First-principles data

| crystal | symmetry | system | functional | remark | result | expt. |
|---|---|---|---|---|---|---|
| TiMoS2Te2 | P3m1 | - | r²SCAN+D3(BJ) | - | volume per atom 22 Å³/atom | - |
| ZnSnN<sub>2</sub> | P-6m2 | - | vdW-DF | - | volume per atom 17 Å³/atom | - |
| isoferroplatinum (Pt<sub>3</sub>Fe) | - | - | EAM (force field) | not the ground state | volume per atom 14 Å³/atom | volume 14.42 Å³/atom (diffraction) |
| CsH<sub>2</sub>SbO<sub>4</sub> | P2<sub>1</sub> | - | PBE | - | Voigt–Reuss–Hill shear modulus 6.61 GPa; E<sub>Hill</sub> 17.34 GPa; Hill-averaged Poisson ratio 0.311; longitudinal wave speed c<sub>L</sub> in a polycrystal 2.593 km s⁻¹; speed of sound (shear waves, polycrystal) 1.358 km s⁻¹ | - |
| Li<sub>2</sub>TaNbO<sub>6</sub> | P4/m | - | HSE06 | - | theoretical E<sub>g</sub> (direct) 3.658 eV | - |
| AlSb | Pmmn | biaxially strained by +1.6% in the (100) plane | WC | - | density of states within about 0.2 eV of the Fermi energy 0.507 states/eV per atom; mean magnitude of the group velocity on the Fermi surface 7.340 10⁵ m/s | - |
| Fe<sub>2</sub>PtPd | I4/mmm | - | PET-OMat-S (machine-learned potential) | - | heat of formation -0.1 eV atom⁻¹ | - |
| ordered NbS<sub>0.5</sub>Se<sub>1.5</sub> | - | isolated sheet | PBE | - | average nearest-neighbor distance ⟨d<sub>NN</sub>⟩ 2.538 angstrom; thickness t measured between outermost atomic centres 3.416 angstrom; lattice parameter a 3.442 angstrom; lattice parameter b 5.968 angstrom; average distance from the Nb site to its 6 nearest neighbors 2.583 angstrom | - |
| Al<sub>7</sub>PAs<sub>5</sub>Sb | R3m | - | PET-OMAD-S (machine-learned potential) | - | θ<sub>D</sub> from elastic constants 357.0 K | - |
| WSSe | P-6m2 | P-6m2 order with 5% unlike pairs | MACE-MPA-0+D3(BJ) (machine-learned potential) | - | volume per atom 19 Å³/atom | - |
| NbCu<sub>2</sub> | P6<sub>4</sub>22 | at 4.5 GPa | PBE | - | volume per atom 14 Å³/atom | - |
| β-Cu<sub>2</sub>HgI<sub>4</sub> | I-42m | biaxially strained by +2.4% in the (100) plane | LDA | - | electron band mass 0.16 mₑ | - |
| CeNi<sub>4</sub>Si | Cmmm | biaxially strained by +1.5% in the (001) plane | PBE | - | theoretical E<sub>g</sub> 0.0 eV | - |
| InBNP | P-6m2 | - | PBE+D3 | - | bulk modulus K 64 GPa | - |
| Cd<sub>2</sub>AsI | - | isolated sheet | PBE | - | average in-plane Young's modulus Y<sub>2D</sub> 32.16 N/m | - |
| Li<sub>2</sub>SrNb<sub>2</sub>O<sub>7</sub> | I4/mmm | biaxially strained by -2% in the (001) plane | PET-OMat-S (machine-learned potential) | - | volume per atom 12 Å³/atom | unstrained Li2SrNb2O7 (I4/mmm): volume 11.76 Å³/atom (diffraction) |
| InAl<sub>2</sub>As<sub>2</sub>Sb | Imm2 | - | HSE06 | - | theoretical E<sub>g</sub> 1.4 eV | - |
| PrAu2Al2 | P4/nmm | -1.5% biaxial strain in the (110) plane | SevenNet-l3i5 (machine-learned potential) | - | volume per atom 21 Å³/atom | - |
| Y<sub>2</sub>Bi<sub>2</sub>AsCl | P3m1 | - | PET-OMat-S (machine-learned potential) | doubtful: it includes the strain energy of another functional's geometry | heat of formation -0.7 eV atom⁻¹ | - |
| LuIn<sub>3</sub> | Pm-3m | at the lattice parameters of LaIn<sub>3</sub> | PET-OMAD-S (machine-learned potential) | without LO-TO splitting | maximum zone-center phonon frequency (no LO-TO splitting) 104 1/cm | - |
| LiAgTa2O6 | R3 | - | PBEsol | - | lattice parameter a 5.344 angstrom; lattice parameter c 13.85 angstrom; calculated density 8.326 g/cm^3; average nearest-neighbor distance ⟨d<sub>NN</sub>⟩ 1.998 angstrom | - |
| SnWS<sub>5</sub> | C2 | +4.5% shear, axes [010] and [100] | WC | doubtful: the cells may differ in a second way, such as a distortion that only some of them made, so their differences needn't come from the stated change | m<sub>h</sub>* (harmonic average over directions) 0.922 mₑ | - |
| Mg3Cu3As4 | P-43m | - | PBEsol | - | bulk modulus K 72 GPa | - |
| HfZrGe<sub>2</sub>O<sub>8</sub> | P2 | - | PET-MAD-S 1.6 (machine-learned potential) | - | volume per atom 12 Å³/atom | - |
| ordered Mg<sub>0.25</sub>Hg<sub>0.75</sub>Te | Cm | - | MACE-MPA-0 (machine-learned potential) | - | volume per atom 36 Å³/atom | - |
| CaF2 | Fm-3m | - | PBE | without LO-TO splitting | maximum zone-center phonon frequency (no LO-TO splitting) 307 1/cm | highest zone-centre phonon 323 cm⁻¹ (fluorite, single crystal, 300 K, Raman spectroscopy) |
| YIn<sub>3</sub>O<sub>6</sub> | R3 | - | PET-OMat-S (machine-learned potential) | - | volume per atom 14 Å³/atom | - |
| MoCu2Al | F-43m | on the lattice of NiCu2Al | LAK | - | density of states within about 0.2 eV of the Fermi energy 0.350 states/eV per atom; mean magnitude of the group velocity on the Fermi surface 5.168 10⁵ m/s; spin polarization near the Fermi level -23.02 % | - |
| ordered Zr<sub>0.5</sub>Ti<sub>0.5</sub>O<sub>2</sub> | P2<sub>1</sub>/m | - | PBEsol | - | m<sub>h</sub>* (harmonic average over directions) 2.005 mₑ | - |
| orthorhombic CaCl2 | Pnnm | +2% biaxial strain in the (100) plane, other dimensions held | HSE06 | - | theoretical E<sub>g</sub> 6.9 eV | unstrained CaCl2 (Pnnm): band gap 10.5 eV (single crystal, XPS and quantum yield) |
| Pb<sub>5</sub>SSe<sub>2</sub>Te<sub>2</sub> | R3m | biaxially strained by -1.2% in the (0001) plane | PBEsol | - | lattice parameter a 4.330 angstrom; lattice parameter c 54.32 angstrom; calculated density 8.367 g/cm^3; average nearest-neighbor distance ⟨d<sub>NN</sub>⟩ 3.051 angstrom; shortest Se–neighbor distance in the first coordination shell 3.043 angstrom; distance from selenium to the furthest atom in its first coordination sphere 3.057 angstrom | - |
| InGaS2 | - | sheet, on the lattice of InGaSe2 | LDA | doubtful | E<sub>vac</sub> − E<sub>CBM</sub> 5.2 eV | - |